According to DFT (r2SCAN), Sb incorporated on the Si sublattice (Sb_Si) in Ag2 Au1 Se4 Si1 in I4̄2m (substitution level 1/4) has a lattice parameter along the a axis of 5.853 Å, a lattice parameter c of 11.87 Å, a ⟨dNN⟩ (dopant site, 4-fold coordination) of 2.553 Å and a per-atom volume change ΔV/V0 of 2.287 %.
At the DFT (r2SCAN) level, Zn incorporated on the Al sublattice (Zn_Al) in Al2 Co1 in P4/mmm (substitution level 1/16) shows a lattice parameter along the a axis of 4.085 Å, a lattice parameter c of 2.624 Å, a ⟨dNN⟩ (dopant site, 10-fold coordination) of 2.647 Å and a per-atom volume change ΔV/V0 of -0.161 %.
According to hybrid DFT (HSE06), Cs incorporated on the K sublattice (Cs_K) in cubic potassium tantalate (with 14.3% cesium) has a lattice parameter along the a axis of 4.004 Å, a ⟨dNN⟩ (dopant site, 12-fold coordination) of 2.876 Å and a per-atom volume change ΔV/V0 of 1.227 %.
At the DFT (r2SCAN) level, Co7 Rh3 in Cm shows a lattice parameter along the a axis of 4.462 Å, a b-axis lattice constant of 12.95 Å and a lattice parameter c of 4.103 Å.
According to DFT (r2SCAN), Hf incorporated on the Zr sublattice (Hf_Zr) in Ir1 Ni3 Si4 Zr2 in P4̄m2 (substitution level 1/8) has a lattice parameter along the a axis of 3.838 Å, a lattice parameter c of 9.452 Å, a ⟨dNN⟩ (dopant site, 17-fold coordination) of 3.009 Å and a per-atom volume change ΔV/V0 of -0.184 %.
According to DFT (r2SCAN), As incorporated on the Ge sublattice (As_Ge) in Ga1 Ge1 Sb1 in P3̄m1 (substitution level 1/8) has a lattice parameter along the a axis of 4.268 Å, a lattice parameter c of 10.37 Å, a ⟨dNN⟩ (dopant site, 4-fold coordination) of 2.627 Å and a per-atom volume change ΔV/V0 of 0.998 %.
At the DFT (r2SCAN) level, S incorporated on the O sublattice (S_O) in sodalite-type zinc oxide (substitution level 1/12) shows a lattice parameter along the a axis of 5.671 Å, a ⟨dNN⟩ (dopant site, 4-fold coordination) of 2.254 Å and a per-atom volume change ΔV/V0 of 4.184 %.
According to DFT (r2SCAN), Be12Ti in I4/mmm has a lattice parameter along the a axis of 7.336 Å and a lattice parameter c of 4.139 Å. Measurements on it find a = 7.35, c = 4.19 Å (powder diffraction).
At the hybrid DFT (HSE06) level, Br incorporated on the Cl sublattice (Br_Cl) (site 1 of 2) in Cl2 Cu1 Ga1 I2 in P1 (substitution level 1/12) shows a lattice parameter along the a axis of 6.357 Å, a b-axis lattice constant of 6.412 Å, a lattice parameter c of 6.619 Å, a ⟨dNN⟩ (dopant site, 2-fold coordination) of 2.436 Å and a per-atom volume change ΔV/V0 of 0.402 %.
According to DFT (r2SCAN), Si incorporated on the P sublattice (Si_P) in As4 In7 P3 in R3 (substitution level 1/6) has a lattice parameter along the a axis of 11.26 Å, a lattice parameter c of 10.46 Å, a ⟨dNN⟩ (dopant site, 4-fold coordination) of 2.565 Å and a per-atom volume change ΔV/V0 of 0.514 %.
According to DFT (r2SCAN), Zr incorporated on the Ta sublattice (Zr_Ta) in rhombohedral double perovskite Ba₂BiTaO₆ (substitution level 1/4) has a lattice parameter along the a axis of 6.097 Å, a lattice parameter c of 14.75 Å, a ⟨dNN⟩ (dopant site, 6-fold coordination) of 2.092 Å and a per-atom volume change ΔV/V0 of 0.145 %.
According to hybrid DFT (HSE06), Hf incorporated on the Y sublattice (Hf_Y) in a sheet of yttrium iodide (substitution level 1/8) has a lattice parameter along the a axis of 7.621 Å, a z_max − z_min of the atomic positions of 3.522 Å, a ⟨dNN⟩ (dopant site, 6-fold coordination) of 2.900 Å and a change in the in-plane area per atom of -1.314 %.
At the DFT (r2SCAN) level, F6 Mo1 Sr1 in P312 shows a lattice parameter along the a axis of 5.392 Å and a lattice parameter c of 5.355 Å.
At the hybrid DFT (HSE06) level, Cd15 Mg1 Se8 Te8 in P3m1 shows a lattice parameter along the a axis of 8.979 Å and a lattice parameter c of 14.65 Å.
At the DFT (r2SCAN) level, As1 Ca1 P2 in P1̄ shows a lattice parameter along the a axis of 5.667 Å, a b-axis lattice constant of 5.749 Å, a lattice parameter c of 5.797 Å, a mass per unit volume of 3.448 g cm⁻³, a mean nearest-neighbour distance of 2.412 Å and a smallest interatomic separation of 2.186 Å.
At the DFT (r2SCAN) level, Pb substituting for Ga in BaSrGa4O8 in Imm2 (1 in 8) shows a lattice parameter along the a axis of 8.402 Å, a b-axis lattice constant of 9.429 Å, a lattice parameter c of 5.364 Å, a ⟨dNN⟩ (dopant site, 4-fold coordination) of 2.187 Å and a per-atom volume change ΔV/V0 of 3.456 %.
According to DFT (r2SCAN), Cd incorporated on the Mn sublattice (Cd_Mn) in Cu1 Mn1 Te2 in P4̄m2 (with 10% cadmium) has a lattice parameter along the a axis of 4.280 Å, a lattice parameter c of 6.093 Å, a ⟨dNN⟩ (dopant site, 4-fold coordination) of 2.817 Å and a per-atom volume change ΔV/V0 of 0.608 %.
According to r2SCAN+rVV10, trigonal GST-147 has a lattice parameter along the a axis of 4.273 Å and a lattice parameter c of 24.16 Å. As measured, it has a = 4.21, c = 23.65 Å (hexagonal).
According to DFT (r2SCAN), P incorporated on the Se sublattice (P_Se) in Ag1 Ga1 Se4 Zn2 in I4̄2m (substitution level 1/16) has a lattice parameter along the a axis of 5.785 Å, a lattice parameter c of 11.26 Å, a ⟨dNN⟩ (dopant site, 4-fold coordination) of 2.349 Å and a per-atom volume change ΔV/V0 of -0.905 %.
According to DFT (r2SCAN), Sn substituting for In in MnAu5In in P4/mmm (1 in 4) has a lattice parameter along the a axis of 4.029 Å, a lattice parameter c of 8.247 Å, a ⟨dNN⟩ (dopant site, 8-fold coordination) of 2.873 Å and a per-atom volume change ΔV/V0 of 0.234 %.
According to DFT (r2SCAN), Sb substituting for Te (next to 4 Hg) in Hg2ZnTe3 in I-4m2 (1 in 15) has a lattice parameter along the a axis of 4.514 Å, a lattice parameter c of 19.39 Å, a ⟨dNN⟩ (dopant site, 4-fold coordination) of 2.714 Å and a per-atom volume change ΔV/V0 of -0.327 %.
At the r2SCAN+D3(BJ) level, Pt3 S1 Se4 Te1 in P3m1 shows a lattice parameter along the a axis of 3.754 Å and a lattice parameter c of 15.58 Å.
According to DFT (r2SCAN), Sn substituting for Sb in SrMn2Sb2 in P-3m1 (1 in 12) has a lattice parameter along the a axis of 4.565 Å, a lattice parameter c of 7.811 Å, a ⟨dNN⟩ (dopant site, 4-fold coordination) of 2.753 Å and a per-atom volume change ΔV/V0 of -0.247 %.
At the DFT (r2SCAN) level, Pb substituting for Ga (3-fold site) in Ba2Sr3InGa5 in P-6m2 (1 in 20) shows a lattice parameter along the a axis of 5.919 Å, a lattice parameter c of 10.79 Å, a ⟨dNN⟩ (dopant site, 3-fold coordination) of 2.896 Å and a per-atom volume change ΔV/V0 of 0.901 %.